{"formula": "wurtzite MgO", "case": "uniaxial [11-20] strain of +1.6%", "xc": "HSE06@PBE", "theoretical smallest direct gap [eV]": 4.945, "measured": "unstrained MgO (rock-salt, Fm-3m): band gap = 7.8 eV (approximate)"}
{"formula": "wurtzite AlAs", "xc": "PBE", "lowest optical phonon at the zone centre (negative if imaginary) [cm⁻¹]": 70.73}
{"formula": "K2MoCl6", "sg": "Fm-3m, no. 225", "case": "(111)-plane biaxial strain: +2.25%", "xc": "HSEsol", "largest spin moment on one atom [μB]": 1.745}
{"formula": "Na2AgScF6", "sg": "Fm-3m, no. 225", "xc": "PBEsol", "energy of formation [eV per atom]": -2.72}
{"formula": "ordered InSe0.5S0.5", "sg": "R3m, no. 160", "case": "(0001)-plane biaxial strain: +0.75%", "xc": "optB88-vdW", "remark": "without LO-TO splitting", "top optical phonon [cm⁻¹]": 252}
{"formula": "Mg3SeTe2", "sg": "P3m1", "xc": "PBEsol", "bulk modulus [GPa]": 39}
{"formula": "Cu3Au-type VPt3", "case": "lattice parameters set to VZn3 values", "xc": "PBE", "net moment [μB per atom]": 0.31, "measured": "unstrained VPt3 (Pm-3m): saturation moment per atom = 0.025 μB (4.2 K, high-field magnetization to 150 kOe)"}
{"formula": "Ta2CSi", "sg": "Pmmn, no. 59", "case": "under an applied pressure of 3 GPa", "xc": "r2SCAN", "lattice constant a [Å]": 3.067, "lattice constant b [Å]": 4.762, "lattice constant c [Å]": 7.579, "density [g/cm³]": 12.06, "mean distance to the nearest neighbour [Å]": 2.239, "mean distance from the Ta site to its first shell of neighbours [Å]": 2.366}
{"formula": "ordered PtS0.5Se1.5", "sg": "Cm, no. 8", "xc": "rev-vdW-DF2", "energy of formation [eV per atom]": -0.40}
{"formula": "Ba2HfTiSe6", "sg": "P-3m1", "case": "+3% uniaxial strain along [0001]", "xc": "PBEsol", "lattice constant a [Å]": 6.989, "lattice constant c [Å]": 6.272, "density [g/cm³]": 6.101, "mean distance to the nearest neighbour [Å]": 2.765, "shortest distance from Ba to its first shell of neighbours [Å]": 3.496, "longest distance from Ba to its first shell of neighbours [Å]": 3.837}
{"formula": "Ga2AlP3", "sg": "I-4m2, no. 119", "xc": "GFN1-xTB (tight binding)", "volume [Å³ per atom]": 22.1}
{"formula": "Cu5ZnO6", "sg": "P-3m1, no. 164", "xc": "SevenNet-0 (machine-learned potential)", "lowest optical phonon at the zone centre (negative if imaginary) [cm⁻¹]": -229.5}
{"formula": "CuAl2-type CrSb2", "sg": "I4/mcm", "case": "spins alternating (001) planes", "xc": "PBEsol", "lattice constant a [Å]": 6.379, "lattice constant c [Å]": 5.518, "density [g/cm³]": 8.742, "mean distance to the nearest neighbour [Å]": 2.762, "measured": "CrSb2 (loellingite, Pnnm): density = 7.25 g/cm³ (80 K)"}
{"formula": "ZrNbC2", "sg": "R-3m, no. 166", "xc": "optB88-vdW", "theoretical band gap [eV]": 0.00}
{"formula": "cassiterite (SnO2)", "case": "under an applied pressure of 8 GPa", "xc": "BLYP+D3", "theoretical band gap [eV]": 0.40, "measured": "SnO2 (P42/mnm): band gap = 3.5 eV (n-type electrode)"}
{"formula": "Sr3VMnO8", "sg": "R3m, no. 160", "case": "(0001)-plane biaxial strain: +3%", "xc": "PBEsol", "net moment [μB per atom]": 0.15}
{"formula": "InGaAlP3", "sg": "Imm2", "xc": "LDA", "volume [Å³ per atom]": 21.4}
{"formula": "CdPtGe2O4", "sg": "Cm", "xc": "rev-vdW-DF2", "volume [Å³ per atom]": 13.4}
{"formula": "ordered Mg0.5Zn0.5O", "sg": "P3m1, no. 156", "case": "(0001)-plane biaxial strain: +3%", "xc": "rSCAN", "energy relative to the unstrained cell [meV/atom]": 11.95, "mean in-plane stress, positive in tension [GPa]": 5.055}
{"formula": "ZnGeN2", "sg": "R3m, no. 160", "case": "uniaxial [0001] strain of +2%, laterally clamped", "xc": "PBEsol", "remark": "without LO-TO splitting", "top optical phonon [cm⁻¹]": 748, "measured": "unstrained ZnGeN2 (Pna21): highest zone-centre phonon = 785.9 cm⁻¹ (single crystal, polarized micro-Raman)"}
{"formula": "AlTaO4", "sg": "I-4m2, no. 119", "case": "(001)-plane biaxial strain: -1%", "xc": "PBE0@PBE", "theoretical band gap [eV]": 4.80}
{"formula": "HfTaGe2", "sg": "P4/mmm, no. 123", "xc": "PBEsol", "bulk modulus [GPa]": 146}
{"formula": "Al3PAsSb", "sg": "P3m1, no. 156", "case": "under an applied pressure of 4 GPa", "xc": "PET-MAD-S 1.6 (machine-learned potential)", "lowest optical phonon at the zone centre (negative if imaginary) [cm⁻¹]": 54.61}
{"formula": "anhydrite (CaSO4)", "case": "(100)-plane biaxial strain: -0.5%", "xc": "PBEsol", "mean electron mass [electron masses]": 0.53}
{"formula": "Pd4Se", "sg": "P-421c, no. 114", "case": "uniaxial [001] strain of +0.5%", "xc": "SevenNet-0 (machine-learned potential)", "volume [Å³ per atom]": 16.3}
{"formula": "SiC", "sg": "P3m1, no. 156", "case": "under an applied pressure of 3 GPa", "xc": "GFN1-xTB (tight binding)", "volume [Å³ per atom]": 11.1, "measured": "SiC (27-layer polytype, R3m) at ambient pressure: volume = 10.34 Å³/atom (diffraction)"}
{"formula": "MgLi2SiS4", "sg": "Pmn21, no. 31", "xc": "PBE", "theoretical band gap [eV]": 3.35}
{"formula": "body-centered tetragonal In", "xc": "PBEsol", "volume [Å³ per atom]": 25.6, "measured": "volume = 26.02 Å³/atom (diffraction)"}
{"formula": "ordered CuIn0.5Ga0.5O2", "sg": "P-3m1, no. 164", "case": "(10-10)-plane biaxial strain: +1%", "xc": "PBE", "volume [Å³ per atom]": 13.0}
{"formula": "ordered Hf0.8Zr0.2S2", "case": "2D slab", "xc": "LDA", "electron affinity [eV]": 5.46}
{"formula": "Ni6SbTe2", "sg": "I4mm", "xc": "LDA", "lattice constant a [Å]": 3.739, "lattice constant c [Å]": 18.69, "density [g/cm³]": 9.270, "mean distance to the nearest neighbour [Å]": 2.514}
{"formula": "CuZnSn2O6", "sg": "R3, no. 146", "xc": "r2SCAN", "density of states at the Fermi level [states/eV per atom]": 0.490, "spin polarisation near the Fermi level [%]": -100, "largest spin moment on one atom [μB]": 0.686}